First-principles data

With DFT-LDA, we obtain for a (110) slab of fcc cobalt (5.0 Å thin film) a surface energy of 3.2 J/m². In experiments on Co (Fm-3m), the mean surface energy is 1.95 J/m² (solid-vapour, near melting point).
With r2SCAN meta-GGA, we obtain for MoPt2-type Pt2V (#71) a density of states within about 0.2 eV of the Fermi level of 0.666 states/eV per atom and a mean Fermi velocity of 4.813 10⁵ m/s.
Calculations on a B-on-C substitution in SiC2N4 (#224) (sublattice concentration 1/8) with DFT (PBE) yield a net spin moment of the cell of 0.982 μB and a largest spin moment on one atom of 0.237 μB.
Calculations on a (001) slab of cubic zirconium oxysulfide (5.7 Å thin film) with HSE06@PBE yield an ionization potential of 6.2 eV.
With DFT-LDA, we obtain for a (001) slab of Mo2WSi6 (#21) (19.9 Å thin film) a work function of 4.5 eV.
With DFT (PBE), we obtain for a P-on-N substitution in zirconium nitride (#194) (25% P-doped) a density of states within about 0.4 eV of the Fermi level of 0.434 states/eV per atom.
With DFT (PBEsol), we obtain for ordered Ga0.5Al0.5As0.25Sb0.75 (#8) a mean distance from Al to its 4 nearest neighbours of 2.598 Å.
With DFT (PBE), we obtain for a (11-20) slab of ordered Cd0.5Mg0.5S0.5Se0.5 (#160) (8.4 Å thin film) a calculated smallest direct gap of 2.157 eV.
Calculations on a (100) slab of ordered Ba0.5Sr0.5HfO3 (#121) (5.8 Å thin film) with DFT (PBEsol) yield a calculated smallest direct gap of 3.704 eV.
With DFT (PBEsol), we obtain for a (010) slab of ordered Ge0.5Si0.5O2 (#7) (10.2 Å thin film) a mean distance to the nearest neighbour of 1.650 Å, a distance between the film's outermost nuclei of 6.900 Å and a shortest distance between two atoms of 1.605 Å.
With DFT (PBE), we obtain for a (11-20) film of Rh (about 8 Å thick, with Mo for the outermost Rh) a mean distance to the nearest neighbour of 2.599 Å, a height between the outermost atoms of 6.607 Å and a distance from a replaced site to the nearest atom of the rest of the film of 2.596 Å.
Calculations on an I-on-Se substitution (next to 2 Mo and 1 W) in ordered W0.5Mo0.5Se2 (#51) (sublattice concentration 1/16) with rev-vdW-DF2 yield a calculated widest gap near the Fermi level of 0.568 eV and a calculated gap between filled and empty levels of 0.000 eV. In experiments on W0.5Mo0.5Se2 (monolayer, P63/mmc), the optical gap is 1.57 eV (monolayer, 300 K, photoluminescence).
With DFT (PBEsol), we obtain for a neutral Ni-on-Pt antisite in NiPtFe6 (#123) (simulation box of 32 atoms) (remark: doubtful: the result may have an error that comes from the set-up or the analysis) a mean outward shift of the defect site's first shell of neighbours of -0.043 Å.
With PBE+rVV10L, we obtain for Ge2BiSbTeSe4 (#8) (remark: doubtful: it includes the strain energy of another functional's geometry) a formation energy of -0.2 eV per atom.
Calculations on Ga2InSb3 (#156) with DFT (PBEsol) yield a lattice constant a of 4.419 Å and a lattice constant c of 10.85 Å.
Calculations on neutral O at an interstitial site in antifluorite magnesium silicide (24-atom simulation cell, Si-rich chemical potentials) with DFT (PBEsol) yield a formation energy of -3.3 eV.